According to PBE, cubic SiGe₇ [P4̄3m, #215] (remark: doubtful: the gap is so narrow that the bands may be crossed or inverted) has a theoretical electronic band gap of 0.0 eV.
According to r²SCAN+rVV10, orthorhombic Co₂NiAl [Pmmm, #47] has a mean density of states in a window of roughly ±0.2 eV centred on EF of 0.803 states/eV per atom, a mean Fermi velocity ⟨vF⟩ of 2.728 10⁵ m/s, a spin polarisation of the electronic states near the Fermi level of -56.01 % and a maximum site-projected spin moment of 1.579 μB.
At the vdW-DF level, rhombohedral AgTaO₃ [R3̄c, #167] (remark: doubtful) shows a mh* (harmonic average over directions) of 2.503 m_e.
At the PBEsol level, trigonal Cu₂InAlO₄ [P3̄m1, #164] shows a K0 of 153 GPa.
At the RPBE level, S [P3121] shows a theoretical electronic band gap of 2.5 eV. Measurements on S (orthorhombic, Fddd) find a band gap of 2.6 eV.
According to LAK, tetragonal SrRuO₃ [I4/mcm, #140] has a magnetization M of 0.4 μB/atom. Experiment gives SrRuO3 (orthorhombic perovskite, Pnma) a saturation moment per atom of 0.28 μB.
At the PBE level, Zn2SeTe [P3m1] shows a theoretical electronic band gap of 0.5 eV. In the lab, ZnSe0.5Te0.5 (alloy, F-43m) shows a band gap of 2.3 eV.
According to PBE, hexagonal Ga₃N₂Sb [P6₃mc, #186] has a mean density of states in a window of roughly ±0.4 eV centred on EF of 0.196 states/eV per atom.
At the WC level, Ca [Fm-3m] (at 8 GPa) shows a theoretical electronic band gap of 0.0 eV. Experimentally, Ca (fcc, Fm-3m) at ambient pressure has a band gap of 0 eV (a metal, no gap).
According to PBEsol, a two-dimensional (2D) nanosheet of Sb₂S₃ has an electron affinity χ of 4.3 eV.
According to SevenNet-l3i5 (machine-learned potential), tetragonal Mg₂CdZnO₄ [P4/mmm, #123] ((001) biaxial strain, ε = -1.5%) has a lowest zone-center optical phonon frequency (negative if imaginary) of 82.77 1/cm.
According to r2SCAN, trigonal TiSiC₂ [P3m1, #156] ((0001) biaxial strain, ε = +2%) has a lowest zone-center optical phonon frequency (negative if imaginary) of 80.38 1/cm, a ⟨ε∞⟩ of 11.17 and a long-wavelength index of refraction (isotropic average) of 3.342.
At the PBE level, Cs3ZnCl5 [I4/mcm] (+3% uniaxial strain along [110], other dimensions held) shows a theoretical electronic band gap of 4.4 eV.
According to PET-OMAD-S (machine-learned potential), tetragonal CaSc₂ZrO₆ [I4̄2m, #121] (P = 5 GPa) has a volume per atom of 12 Å^3/atom.
At the r2SCAN level, a sheet of ZrSeTe shows an E_f of -1.3 eV/atom.
According to HSE06@PBE, calcite-type SrCO₃ (+3% strain along the [11̄00] axis, no transverse cell relaxation) has a theoretical electronic band gap of 6.4 eV.
According to RPBE, TiWCN [R3m] has a mean density of states in a window of roughly ±0.2 eV centred on EF of 0.342 states/eV per atom and a mean Fermi velocity ⟨vF⟩ of 6.040 10⁵ m/s.
According to optB88-vdW, monoclinic Sn₂Pt₂S₇Se [Cm, #8] (uniaxially strained by -3% along [100]) has a me* of 0.47 m_e.
According to PET-MAD-S 1.6+D3(BJ) (machine-learned potential), tetragonal CdTeMoO₆ [P4̄2₁m, #113] ((001)-plane biaxial strain: +2%, cell clamped out of plane) has a lowest zone-center optical phonon frequency (negative if imaginary) of 40.84 1/cm.
According to PBEsol, tetragonal ZrPtSi [P4₂22, #93] (uniaxially strained by +1% along [100]) has a volume per atom of 19 Å^3/atom. Experiment gives unstrained ZrPtSi (Pnma) a volume of 16.17 Å³/atom (295 K, diffraction).
According to LDA, rhombohedral ZnHgTe₂ [R3m, #160] (remark: doubtful: the gap is so narrow that the bands may be crossed or inverted) has a theoretical minimum direct band gap of 0.118 eV.
At the vdW-DF-C09 level, trigonal In₄Se₃S [P3m1, #156] shows a mh* (harmonic average over directions) of 0.109 m_e.
At the mBJ level, rhombohedral Ga₄Cl₇ [R3̄m, #166] shows a theoretical electronic band gap of 3.6 eV.
At the PBE+D3(BJ) level, monoclinic LiAgCSe₃ [Cc, #9] (remark: doubtful: it includes the strain energy of another functional's geometry) shows an E_f of 0.0 eV/atom.
According to rSCAN, Ti2N2O [Cmc21] has a me* of 0.91 m_e.
At the GFN1-xTB (tight binding) level, tetragonal Ga₅PAs₄ [I4̄, #82] ((001) biaxial strain, ε = -0.75%) shows a volume per atom of 24 Å^3/atom.
According to PBE, orthorhombic PdSi ((010) biaxial strain, ε = +4.5%) has a mean density of states in a window of roughly ±0.2 eV centred on EF of 0.301 states/eV per atom.
According to r2SCAN, MnFePtNi [Cmmm] (at 1.5 GPa) has a magnetization M of 1.7 μB/atom.
According to PBE+D3(BJ), rhombohedral BiSbTe₃ [R3m, #160] ((0001) biaxial strain, ε = -1.5%) has a strain energy per atom of 3.165 meV per atom and an average in-plane stress (tensile positive) of -1.052 GPa.
According to LDA, zinc-blende GaN [F4̄3m, #216] (P = 4.5 GPa) (remark: without LO-TO splitting) has a top zone-centre optical mode of 571 1/cm. Measurements on GaN (F-43m) at ambient pressure find a highest zone-centre phonon of 552 cm⁻¹.
At the GLLB-SC level, orthorhombic tridymite (SiO2) [C2221] (+1% biaxial strain in the (001) plane) shows a theoretical minimum direct band gap of 9.969 eV. Measurements on unstrained SiO2 (P42/mnm) find an optical gap of 8.75 eV (single crystal, 290 K, optical absorption threshold).
At the rev-vdW-DF2 level, alpha-Bi₂SeO₅ ((100) biaxial strain, ε = -1.5%) shows a volume per atom of 16 Å^3/atom. In the lab, unstrained Bi2SeO5 (Aem2) shows a volume of 15.91 Å³/atom (293 K, diffraction).